Computed values

1. SbNbCl8 (space group C2/m), at 2 GPa: vdW-DF-cx mean atomic volume 24 Å³ per atom
2. Mo₂NbCN₂ (space group Pm), -3.6% biaxial strain in the (001) plane: DFT-PBEsol maximum distance from N to its first-shell neighbors 2.138 Å, relative change in the (001) interplanar spacing 4.284 %
3. hexagonal antiperovskite NaBa₃N: PET-MAD-S 1.6 (machine-learned potential) mean atomic volume 42 Å³ per atom
4. half-Heusler LiMgAs, -0.75% uniaxial strain along [001]: MS2 mean atomic volume 19 Å³ per atom
5. Sc₂AlN₃ (space group P3̄m1), -1% uniaxial strain along [11-20]: rVV10 strain energy Es 1.154 meV/atom, uniaxial normal stress (compression negative) -3.521 GPa
6. Zr₃Si₃N₈ (space group R3), +1.2% biaxial strain in the (0001) plane: DFT-PBEsol unit-cell parameter a 9.292 Å, cell length c 6.661 Å, mass density 4.701 g cm⁻³, avg. NN distance rNN 1.814 Å, minimum first-shell coordination distance d_min of Si 1.720 Å, maximum distance from Si to its first-shell neighbors 1.833 Å
7. Li₂CO₃ (space group P6₃/m): DFT-PBE mass density 2.200 g cm⁻³, avg. NN distance rNN 1.547 Å, unit-cell parameter a 4.822 Å, cell length c 5.541 Å, mean first-shell distance at the Li site 2.296 Å; vs observed: Li2CO3 (monoclinic, C2/c): density = 2.11 g/cm³
8. Al₈C₃N₄ (space group R3̄m), at 2.5 GPa: DFT-PBE mean atomic volume 11 Å³ per atom; vs observed: Al8C3N4 (R-3m) at ambient pressure: volume = 10.93 Å³/atom (diffraction)
9. β-B₂HfO₅: DFT-PBE unit-cell parameter a 4.414 Å, cell length b 6.945 Å, cell length c 9.033 Å, mass density 6.720 g cm⁻³, avg. NN distance rNN 1.539 Å, β (conventional cell) 90.54 °; vs observed: a = 4.385, b = 6.906, c = 8.976 Å (X-ray diffraction, on the paper's own axes)
10. CuAlCl₄ (space group P4̄2c), +0.5% uniaxial strain along [001]: PBE+D3(BJ) strain energy Es 0.020 meV/atom, uniaxial normal stress (compression negative) 0.078 GPa
11. ordered Zr₀.₂₅Ti₀.₇₅O₂ (space group P2), -1.6% uniaxial strain along [001]: DFT (r2SCAN) unit-cell parameter a 4.704 Å, cell length b 5.576 Å, cell length c 4.898 Å, mass density 4.690 g cm⁻³, avg. NN distance rNN 1.886 Å, minimum first-shell coordination distance d_min of O 1.858 Å
12. MnCoTe₂ (space group P3̄m1): DFT-PBEsol (remark: doubtful: it relaxed to a cell whose proportions differ from the given one's by over 8%) mean atomic volume 18 Å³ per atom
13. RuNiSi₂ (space group P2₁), -0.8% biaxial strain in the (100) plane: PET-OMat-S (machine-learned potential) mean atomic volume 12 Å³ per atom
14. Si5GeN8 (space group Pm), -3% biaxial strain in the (001) plane: DFT-PBE strain energy Es 28.08 meV/atom, avg. in-plane stress (+ = tension) -13.99 GPa
15. NbW₂Mo (space group P4mm): DFT-PBEsol heat of formation -0.1 eV/atom
16. Na₂NiO₂ (space group Immm): PET-MAD-S 1.6 (machine-learned potential) mean atomic volume 12 Å³ per atom; vs observed: Na2NiO2 (Cmc21): volume = 11.84 Å³/atom (diffraction)